DFT-HSE06 predicts that an oxygen atom occupying a phosphorus lattice site in monoclinic In₄NPAs₂ [Pm, no. 6] (site fraction 1/4) has a calculated energy of the lowest unoccupied state relative to the highest occupied state of 0.000 eV.
r2SCAN+D3(BJ)-ATM predicts that an iridium substitutional (site 2 of 2) in 4H-germanium [P6₃/mmc, no. 194] (site fraction 1/32) (remark: doubtful: it includes the strain energy of another functional's geometry) has a substitution energy E_sub of 0.92 eV.
PBE0 gives a neutral selenium-on-sulfur antisite (site 2 of 3) in orthorhombic ordered MoS₁.₅Se₀.₅ [Pmc2₁, no. 26] (24-site supercell) a calculated widest DOS gap near the Fermi level EF of 2.104 eV and a calculated energy of the lowest unoccupied state relative to the highest occupied state of 2.104 eV. As measured, MoS1.5Se0.5 (alloy, P63/mmc) has an optical gap of 1.79 eV (1 layer, photoluminescence).
BEEF-vdW predicts that monoclinic Cd₂ZnS₂Te [Cm, no. 8] (remark: doubtful) has a hole effective mass mh* harmonically averaged over directions of 0.612 m0.
GAM gives a germanium atom occupying a carbon lattice site in tetragonal BeCN₂ [I-4m2, no. 119] (site fraction 1/9) a substitution energy E_sub of 3.94 eV.
r2SCAN+D3(BJ) gives ordered inverse spinel zinc orthotitanate a heat of formation of -2.37 eV/atom. As measured, it has a formation enthalpy of -1649.8 kJ/mol, or -2.4427 eV/atom (tetragonal, 298 K).
BEEF-vdW predicts that a neutral phosphorus-on-copper antisite in trigonal lithium ytterbium copper phosphide (LiYbCu₂P₂) [P-3m1, no. 164] (24 atoms per supercell, pure elements as reference) (remark: doubtful: it includes the strain energy of another functional's geometry) has an E_f of 2.27 eV.
vdW-DF predicts that a neutral silver-site vacancy (site 3 of 5) in tetragonal Ag₁₂InSn₃ intermetallic [P4/mmm, no. 123] (32 atoms per supercell, pure elements as reference) (remark: doubtful: it includes the strain energy of another functional's geometry) has an E_f of 0.17 eV.
DFT-r2SCAN gives a neutral lithium-site vacancy in cubic lithium orthotantalate [I-43m, no. 217] (32-site supercell) a net spin magnetization integrated over the cell of 1 μ_B and a largest atomic spin magnetic moment of 0.141 μ_B.
DFT (LDA) predicts that orthorhombic palladium disulfide has a near-Fermi-level density of states (DOS, window half-width ≈ 0.4 eV) of 0.202 states/eV per atom.
optB88-vdW predicts that triclinic ordered Al₀.₅Ga₀.₅P₀.₂₅As₀.₅Sb₀.₂₅ [P1, no. 1] has a CBM effective mass of 0.07 m0.
r2SCAN+D3(BJ) predicts that a neutral zirconium-on-hafnium antisite (site 3 of 3) in trigonal ordered Hf₀.₇₅Zr₀.₂₅S₁.₅Se₀.₅ [P3m1, no. 156] (36-site supercell) has an average outward displacement of the defect's nearest neighbors of 0.019 Å and a max. displacement of host atoms of 0.020 Å.
DFT-HSE06 predicts that the (100) surface of ScGeO [P4/nmm] (5.5 Å film) (remark: doubtful) has a vacuum work function of 3.04 eV.
r2SCAN+SOC gives a (100) slab of tetragonal VMoRu intermetallic [P4/nmm, no. 129] (12.1-Å-thick slab) a near-Fermi-level density of states (DOS, window half-width ≈ 0.2 eV) of 0.889 states/eV per atom.
DFT (LDA) predicts that a zinc atom occupying a silver lattice site in tetragonal Ti₃Ag₂ intermetallic [I4/mmm, no. 139] (site fraction 1/18) has a near-Fermi-level density of states (DOS, window half-width ≈ 0.4 eV) of 1.091 states/eV per atom.
DFT-PBEsol gives tetragonal Pd₂Zn₅ intermetallic [P4/mbm, no. 127] an atomic volume of 14.7 Å³/atom.
DFT (LDA) predicts that a (001) film of Sc3GeS2 (about 11 Å thick ({110} on the underlying cubic axes), with Y for the outermost Sc) has a near-Fermi-level density of states (DOS, window half-width ≈ 0.2 eV) of 0.423 states/eV per atom.
DFT-HSE06 gives a neutral gold-on-copper antisite in cubic RhAuCuZn intermetallic [F-43m, no. 216] (32-site supercell) a near-Fermi-level density of states (DOS, window half-width ≈ 0.4 eV) of 0.180 states/eV per atom.
DFT-PBEsol predicts that Lu substituting for In in PdIn [Pm-3m] (1 in 16) has a substitution energy E_sub of -1.21 eV.
DFT-PBEsol predicts that the rhombohedral ordered In₀.₅Ga₀.₅P(11-20) surface [R-3m, no. 166] (6.0-Å-thick slab) has a VBM depth below vacuum of 4.83 eV.
vdW-DF-C09 predicts that an antimony atom occupying a tellurium lattice site (2-fold site) in tetragonal gallium(III) telluride [I4₁md, no. 109] (site fraction 1/18) has a net spin magnetization integrated over the cell of 1 μ_B and a largest atomic spin magnetic moment of 0.721 μ_B.
SG4 predicts that a neutral Ta-on-W antisite (site 4 of 6) in TaNbW14 [Cmmm] (32-atom cell) has a near-Fermi-level density of states (DOS, window half-width ≈ 0.4 eV) of 0.401 states/eV per atom.
DFT-r2SCAN gives orthorhombic zirconium titanium germanide (ZrTi₅Ge₃) [Amm2, no. 38] an average distance from Ti to its 11 nearest neighbors of 2.908 Å.
DFT-PBEsol gives tetragonal Fe₅Co₄Pd intermetallic [P4/m, no. 83] a calculated band gap of 0.00 eV.
MS-PBEl predicts that a neutral silver-on-aluminum antisite (next to 3 Ag and 9 Al) in monoclinic Ag₃Al₅ intermetallic [P2/m, no. 10] (32-atom supercell, Ag-rich conditions) (remark: doubtful: it includes the strain energy of another functional's geometry) has an E_f of -0.15 eV.
DFT-r2SCAN gives orthorhombic Sr₂Ca₂FePtO₈ [Amm2, no. 38] a volumetric mass density of 5.770 g/cc, an avg. NN distance rNN of 2.057 Å, a lattice constant a of 5.487 Å, a unit cell dimension b of 5.480 Å, a c of 12.14 Å and an average distance from Sr to its 9 nearest neighbors of 2.652 Å.
PET-OMAD-S (machine-learned potential) gives a (001) slab of orthorhombic LaAgZn₂ intermetallic [Pnma, no. 62] (10.2-Å-thick slab) an E_surf of 0.84 J m-2.
BLYP gives orthorhombic Zr₂CrTi₂Mn intermetallic [Cmcm, no. 63] a near-Fermi-level density of states (DOS, window half-width ≈ 0.4 eV) of 1.121 states/eV per atom.
optPBE-vdW predicts that Hf2ZrCN2 [Immm] has a near-Fermi-level density of states (DOS, window half-width ≈ 0.2 eV) of 0.275 states/eV per atom.
PET-MAD-S 1.6 (machine-learned potential) gives the monoclinic Na₅H₄F(110) surface [C2/m, no. 12] (9.5-Å-thick slab) an E_surf of 0.69 J m-2.
HISS predicts that the (100) surface of Pb4CdS5 [Immm] (8.2 Å film) (remark: doubtful: the cells may differ in a second way, such as a distortion that only some of them made, so their differences needn't come from the stated change) has a CBM depth below vacuum of 3.03 eV.
DFT-HSE06 gives a (100) slab of tetragonal Hf₄Rh₃Zn intermetallic [I4/mmm, no. 139] (6.9-Å-thick slab) a near-Fermi-level density of states (DOS, window half-width ≈ 0.2 eV) of 0.440 states/eV per atom.